Computed values

Q: What does r2SCAN give for MoPt2-type VPt2 in Immm?
A: The magnetization M is 0.00 μB per atom.

Task: estimate the r2SCAN result for tetragonal NdBi2O4Cl in P4/mmm.
Answer: compression modulus 73 GPa

Task: estimate the r2SCAN result for rhombohedral GdNi3 in R-3m.
Answer: compression modulus 139 GPa

Experiment gives Sm2NiMnO6 (P21/c) a saturation moment per atom of 0.51 μB (polycrystal, observed saturation magnetization at 2 K).
Q: What does r2SCAN give for double perovskite Sm2NiMnO6 (remark: 4f moments left out)?
A: The magnetization M is 0.50 μB per atom.

Q: What does HSE06 give for orthorhombic Bi2TeS5 in Cmcm?
A: The calculated bandgap is 0.68 eV.

When AgBiP2Se6 (R-3) is measured, the band gap is 1.44 eV (single crystal, optical transmission).
Q: What does an optimally tuned hybrid with spin-orbit coupling give for rhombohedral AgBiP2Se6 in R-3?
A: The calculated bandgap is 1.79 eV.

Q: What does r²SCAN+rVV10 give for La2Sc3Ga4 in P21/c?
A: The E_f is -0.67 eV per atom.

Task: estimate the PBEsol result for monoclinic NbNi2Se3 in P21/m.
Answer: G-modulus 17 GPa and Young's modulus 43 GPa

Q: What does PBEsol give for orthorhombic Sc4As3Te in Cmmm?
A: The ρ is 5.29 g/cc, the energy relative to competing phases is 38 meV/atom and the D(EF) is 0.26 per eV per atom.

Q: What does r2SCAN give for the (010) face of orthorhombic Ba7In3O2 in Cmmm?
A: The E_vac − EF is 2.51 eV.

Q: What does r²SCAN+rVV10 give for orthorhombic SnPOF7 in Pbca?
A: The magnetization M is 0.00 μB per atom.

Task: estimate the r2SCAN result for tetragonal La4ScN4 in I4/m.
Answer: volume per atom 19.3 Å³ per atom

Q: What does r2SCAN give for MoSi2-type Zr2Pd in I4/mmm?
A: The magnetization M is 0.00 μB per atom.

Q: What does r2SCAN give for tetragonal Ho2TaPt9 in P4/mmm (remark: 4f moments left out)?
A: The magnetization M is 0.00 μB per atom.

Task: estimate the r²SCAN+rVV10 result for monoclinic Ti4CoN2 in C2/m.
Answer: E_f -1.05 eV per atom

Task: estimate the r2SCAN result for monoclinic Ti5Al2 in C2/m.
Answer: magnetization M 0.00 μB per atom